Formula & Symmetry & System & Functional & Remark & ω$_{max}$(Γ) [cm^-1] & measured \\
\hline
Cd$_4$Se$_3$Te & P3m1, #156 & +3% uniaxial strain along [0001] & DFT (PBEsol) & without LO-TO splitting & 188 & - \\
V$_4$GeSn$_3$ & Cm, #8 & - & MACE-MPA-0 (machine-learned potential) & without LO-TO splitting & 255 & - \\
K$_2$Ag$_2$SeTe & P4mm, #99 & - & DFT (PBEsol) & without LO-TO splitting & 142 & - \\
IrO$_2$ & P4$_2$/mnm, #136 & - & SevenNet-0 (machine-learned potential) & without LO-TO splitting & 676 & highest zone-centre phonon = 752 cm⁻¹ (rutile, Raman scattering) \\
BN & Fmm2 & -2% uniaxial strain along [010] & GFN1-xTB (tight binding) & without LO-TO splitting & 1255 & unstrained BN (hexagonal, P63/mmc): highest zone-centre phonon = 1370 cm⁻¹ (Lorentz oscillator parameters from literature infrared data) \\
HfSi$_5$N$_8$ & I$\bar{4}$, #82 & - & PET-MAD-S 1.6 (machine-learned potential) & without LO-TO splitting & 986 & - \\
Mo2Cu & P-3m1 & - & MACE-MPA-0 (machine-learned potential) & without LO-TO splitting & 216 & - \\
Sr$_2$TiSnO$_6$ & I4/m, #87 & at 6 GPa & DFT (PBE) & without LO-TO splitting & 793 & - \\